Computed values

rock-salt indium(III) nitride [#225], constrained to the HfN lattice | PBEsol | shear modulus (Hill average) 136.6 GPa | Young's modulus (Hill average) 350.6 GPa | elastic constant C11 453.6 GPa | elastic constant C12 178.6 GPa | elastic constant C44 135.9 GPa
hexagonal LiPt2Sn [#194], biaxially strained by +1.5% in the (0001) plane, cell otherwise fixed | r2SCAN (remark: doubtful) | density of states within about 0.2 eV of the Fermi level 0.362 states/eV per atom
rhombohedral Ti2Pb3C3Sn2 [#160] | LDA | density 8.329 g/cm³ | mean distance to the nearest neighbour 2.343 Å | lattice constant a 3.459 Å | lattice constant c 57.19 Å | mean distance from the Ti site to its first shell of neighbours 2.855 Å
cubic Sn7C [#215], biaxially strained by -4.5% in the (001) plane, cell otherwise fixed | PET-OMat-S (machine-learned potential) | energy relative to the unstrained cell 40.22 meV/atom | mean in-plane stress, positive in tension -5.197 GPa
cubic vanadium diselenide [#205], at 3 GPa | PBEsol | net moment 0.9 μB per atom
Hf2ZrSe6 [P-31m], at 3 GPa | PET-MAD-S 1.6+D3(BJ) (machine-learned potential) (remark: without LO-TO splitting) | top optical phonon 246 cm⁻¹
Li2N3 [C2/m] | LDA | theoretical band gap 0.0 eV
tetragonal Mn3Ag2Cu5 [#123], +1.6% (001) biaxial strain | r2SCAN | net moment 1.2 μB per atom
orthorhombic KAgH2O2 [#38] | SevenNet-l3i5 (machine-learned potential) | volume 14 Å³ per atom
orthorhombic Hf2ZrC3 [#63] | PBE | volume 13 Å³ per atom
tetragonal GaPSe4 [#82], -3.6% (001) biaxial strain | PBE | strain normal to the (001) plane 3.604 %
AgAu3Cu2Sn2 [Pm], +1.5% biaxial strain in the (001) plane | PBE | longest distance from Ag to its first shell of neighbours 3.057 Å | strain normal to the (001) plane -2.376 %
trigonal NiCo5Pd2 [#156], -1.5% (0001) biaxial strain | EAM (force field) | energy relative to the unstrained cell 5.592 meV/atom | mean in-plane stress, positive in tension -5.075 GPa
hexagonal barium monogermanide [#194], initially NiAs-type | LDA | volume 34 Å³ per atom [experimental value: BaGe (Cmcm): volume 32.45 Å³/atom (diffraction)]
zinc-blende ZnS [F-43m], -1% biaxial strain in the (001) plane | PBEsol | energy relative to the unstrained cell 1.290 meV/atom | mean in-plane stress, positive in tension -0.966 GPa
tetragonal BST50 [#123], +2.4% (100) biaxial strain | CHGNet 0.3.0 (machine-learned potential) | volume 13 Å³ per atom
face-centered cubic metallic rhodium | r2SCAN | density of states within about 0.2 eV of the Fermi level 1.293 states/eV per atom | mean Fermi velocity 6.188 10⁵ m/s | shear modulus (Hill average) 157.2 GPa | Young's modulus (Hill average) 396.0 GPa | elastic constant C11 434.4 GPa | elastic constant C12 194.8 GPa [experimental value: shear modulus 147 GPa (fcc), Young's modulus 378 GPa (fcc, 293 K, dynamic), C11 412.6 GPa (single crystal, 300 K), C12 194 GPa (single crystal)]
tetragonal MnFeNi6 [#123] | PBEsol | density of states within about 0.2 eV of the Fermi level 0.720 states/eV per atom | spin polarisation near the Fermi level -42.38 % | largest spin moment on one atom 3.232 μB
trigonal CoCu [#156], +0.5% (0001) biaxial strain | MEAM (force field) | volume 12 Å³ per atom
trigonal CuBiPCl [#156] | LDA | lowest optical phonon at the zone centre (negative if imaginary) 41.59 cm⁻¹
rhombohedral Ga3Al4P7 [#160], 14% unlike-species pairs, R3m ordering | MACE-MPA-0 (machine-learned potential) | energy of formation -0.5 eV per atom
Mo3VS8 [Imm2], +0.5% uniaxial strain along [001] | PBE+D3(BJ) | lattice constant a 3.143 Å | lattice constant b 23.70 Å | lattice constant c 5.484 Å | density 4.839 g/cm³ | mean distance to the nearest neighbour 2.375 Å | shortest distance from S to its first shell of neighbours 2.338 Å
WSTe [R3m], at 2 GPa | LDA | mean electron mass 0.40 electron masses
orthorhombic PtNiSi2 [#31], uniaxial strain ε = -1.5% along [010] | PBE | density of states within about 0.2 eV of the Fermi level 0.277 states/eV per atom | energy relative to the unstrained cell 1.950 meV/atom | uniaxial stress, positive in tension -2.748 GPa
trigonal PbSi5C3Ge3 [#156], at 16 GPa | rev-vdW-DF2 (remark: doubtful) | density of states within about 0.4 eV of the Fermi level 0.257 states/eV per atom
orthorhombic InGaSTe [#69] | HSE06 | theoretical band gap 0.5 eV
NbW2S6, atomically thin sheet, uniaxial strain ε_xx = -1.2%, x ∥ shortest lattice vector | LDA | density of states within about 0.2 eV of the Fermi level 0.383 states/eV per atom | energy relative to the unstrained cell 2.071 meV/atom | uniaxial stress, positive in tension -1.676 N/m
NiBr2 [R-3m] | LDA | elastic constant C33 36.02 GPa | elastic constant C44 6.60 GPa | Poisson's ratio (Hill average) 0.296
γ-cobalt metavanadate [#2] | PBE+U | net moment 0.1 μB per atom [experimental value: saturation moment per atom 0.3556 μB (single crystal, in a saturating field, magnetisation)]
monoclinic Ag3In3Bi2 [#6] | r2SCAN | density of states within about 0.2 eV of the Fermi level 0.368 states/eV per atom
monoclinic GeSi2C2Sn [#8], uniaxial strain ε = +1% along [010] | r2SCAN | volume 15 Å³ per atom
Ag2ClBr [P4/mmm] | PBE (remark: doubtful: the gap is so narrow that the bands may be crossed or inverted) | theoretical band gap 0.1 eV